PBE0 run on InGa2N3 in P3m1, Fe replacing Ga (FeGa) (site 2 of 2), substituted fraction x = 1/8 finished: computed maximum gap around the Fermi energy = 2.377 eV, computed energy gap between occupied and unoccupied states = 2.377 eV, cell spin magnetic moment = 5 Bohr magnetons, max. atomic spin moment ms = 4.005 Bohr magnetons
HSE06+D4 run on LuInAsCl, neutral Cl vacancy in a sheet, 36-atom cell finished: computed maximum gap around the Fermi energy = 0.966 eV, computed energy gap between occupied and unoccupied states = 0.868 eV, cell spin magnetic moment = 1 Bohr magnetons, max. atomic spin moment ms = 0.043 Bohr magnetons
PBE0 run on NbO2 in I4_1/a, Ta replacing Nb (TaNb), substituted fraction x = 1/8 finished: computed maximum gap around the Fermi energy = 1.788 eV, computed energy gap between occupied and unoccupied states = 1.536 eV; vs experiment: NbO2 (distorted rutile, body-centred tetragonal, I41/a): band gap 0.85 eV (film, optical absorption)
MS2 run on PbO, isolated sheet finished: computed maximum gap around the Fermi energy = 2.797 eV, computed energy gap between occupied and unoccupied states = 2.797 eV
RPBE run on ordered In0.5Al1.5O3 in Cm, neutral In antisite on the Al site (InAl) (site 2 of 3), periodic cell with 30 atoms finished: computed maximum gap around the Fermi energy = 2.886 eV, computed energy gap between occupied and unoccupied states = 2.886 eV
DFT (PBE) run on ordered CdSe0.5Te0.5 in R3m, neutral Se vacancy defect (VSe), periodic cell with 28 atoms finished: computed maximum gap around the Fermi energy = 0.963 eV, computed energy gap between occupied and unoccupied states = 0.963 eV
HSEsol run on SnSiO4 in Cmmm, neutral O vacancy (4-fold site), 24-atom cell finished: computed maximum gap around the Fermi energy = 3.392 eV, computed energy gap between occupied and unoccupied states = 3.392 eV
HSE06@PBE run on InGaMgO4 in R3m finished: computed maximum gap around the Fermi energy = 3.617 eV, computed energy gap between occupied and unoccupied states = 3.617 eV
hybrid DFT (HSE06) run on Rb3CuO2 in P2_1/c finished: computed maximum gap around the Fermi energy = 3.170 eV, computed energy gap between occupied and unoccupied states = 3.170 eV
HSE06@PBE run on YPb2TaO6 in Amm2, neutral Pb vacancy defect (VPb), periodic cell with 30 atoms finished: computed maximum gap around the Fermi energy = 2.752 eV, computed energy gap between occupied and unoccupied states = 1.547 eV
WC run on Li6O2ClBr in P4/mmm, neutral Br vacancy defect (VBr), periodic cell with 40 atoms finished: computed maximum gap around the Fermi energy = 2.333 eV, computed energy gap between occupied and unoccupied states = 0.344 eV
DFT (PBE) run on ordered Mg0.375Zn0.625O in P3m1, Al replacing Zn (AlZn) (site 5 of 5), substituted fraction x = 1/15 finished: computed maximum gap around the Fermi energy = 1.148 eV, computed energy gap between occupied and unoccupied states = 0.000 eV
PBE0 run on ordered RbBr0.5I0.5 in P4/mmm, neutral Br antisite on the I site (BrI), periodic cell with 32 atoms finished: computed maximum gap around the Fermi energy = 5.816 eV, computed energy gap between occupied and unoccupied states = 5.816 eV
DFT (PBE) run on ordered Ga0.5Al0.5As in P3m1 finished: computed maximum gap around the Fermi energy = 0.831 eV, computed energy gap between occupied and unoccupied states = 0.831 eV
HSE03 run on ZnGa2O4 in I41/amd, Mn substituting for Zn, 1 in 4 (remark: doubtful) finished: computed maximum gap around the Fermi energy = 2.615 eV
DFT (r2SCAN) run on rosiaite-type SrSb2O6, neutral O vacancy defect (VO), periodic cell with 27 atoms finished: computed maximum gap around the Fermi energy = 2.094 eV, computed energy gap between occupied and unoccupied states = 2.094 eV; vs experiment: undoped SrSb2O6 (P-31m): band gap 5.0 eV (powder, optical)
hybrid DFT (HSE06) run on Ge2SiN4 in Cc finished: computed maximum gap around the Fermi energy = 4.039 eV, computed energy gap between occupied and unoccupied states = 4.039 eV
PBE0 run on willemite-II Si3N4, C replacing N (CN), 12.5% C doping finished: computed maximum gap around the Fermi energy = 2.731 eV, computed energy gap between occupied and unoccupied states = 0.000 eV; vs experiment: undoped Si3N4 (amorphous): band gap 5.0 eV (approximate value)
PBE0 run on ordered MoS1.5Se0.5 in P3m1 finished: computed maximum gap around the Fermi energy = 2.077 eV, computed energy gap between occupied and unoccupied states = 2.077 eV; vs experiment: MoS1.5Se0.5 (alloy, P63/mmc): optical gap 1.79 eV (1 layer, photoluminescence)
hybrid DFT (HSE06) run on Na2ScCPO7 in P21/m, As substituting for P, 1 in 4 finished: computed maximum gap around the Fermi energy = 5.894 eV, computed energy gap between occupied and unoccupied states = 5.894 eV
AM05 run on HfSnO4 in I4_1md, N replacing O (NO) (next to 2 Hf and 1 Sn), 12.5% N doping finished: computed maximum gap around the Fermi energy = 0.566 eV, computed energy gap between occupied and unoccupied states = 0.240 eV
LAK run on ordered Mg0.5Zn0.5O in P3m1, neutral O vacancy defect (VO) (next to 4 Mg), periodic cell with 32 atoms finished: computed maximum gap around the Fermi energy = 0.896 eV, computed energy gap between occupied and unoccupied states = 0.896 eV; vs experiment: Mg0.5Zn0.5O (alloy, P63mc): band gap 4.5 eV (film)
hybrid DFT (HSE06) run on Ga3Al2As4Sb in Cm finished: computed maximum gap around the Fermi energy = 0.447 eV, computed energy gap between occupied and unoccupied states = 0.447 eV
DFT (r2SCAN) run on O3-type NaCrS2 in R-3m, neutral Na vacancy, 28-atom cell finished: computed maximum gap around the Fermi energy = 1.709 eV, computed energy gap between occupied and unoccupied states = 0.000 eV
HSE06@PBE run on CaF2 in Fm-3m, Ag substituting for Ca, 1 in 8 finished: computed maximum gap around the Fermi energy = 4.923 eV, computed energy gap between occupied and unoccupied states = 2.537 eV, cell spin magnetic moment = 1 Bohr magnetons, max. atomic spin moment ms = 0.570 Bohr magnetons; vs experiment: undoped CaF2 (Fm-3m): band gap 12.1 eV
PBE+D3(BJ) run on Bi2Sb2S3Se3 in Pm, P replacing S (PS) (site 4 of 6), 16.7% P doping finished: computed maximum gap around the Fermi energy = 0.795 eV, computed energy gap between occupied and unoccupied states = 0.000 eV
hybrid DFT (HSE06) run on GeSi2 in C2/m finished: computed maximum gap around the Fermi energy = 1.202 eV, computed energy gap between occupied and unoccupied states = 1.202 eV
DFT (PBE) run on ordered Sc0.5Al0.5N in P3m1 finished: computed maximum gap around the Fermi energy = 3.156 eV, computed energy gap between occupied and unoccupied states = 3.156 eV
HSE06@PBE run on ordered Mg0.25Cd0.75O in Amm2 finished: computed maximum gap around the Fermi energy = 1.628 eV, computed energy gap between occupied and unoccupied states = 1.628 eV
DFT (PBE) run on GeSiO4 in Cmmm, neutral H interstitial, 24-atom cell finished: computed maximum gap around the Fermi energy = 2.710 eV, computed energy gap between occupied and unoccupied states = 0.000 eV
optB88-vdW run on ordered WSe0.25Te1.75 in Pm finished: computed maximum gap around the Fermi energy = 0.785 eV, computed energy gap between occupied and unoccupied states = 0.785 eV
HSE06@PBE run on WMoSe2Te2 in P3m1 (remark: doubtful: the step to a band edge, which was taken from another method's bands, may not hold here) finished: computed maximum gap around the Fermi energy = 1.005 eV, computed energy gap between occupied and unoccupied states = 1.005 eV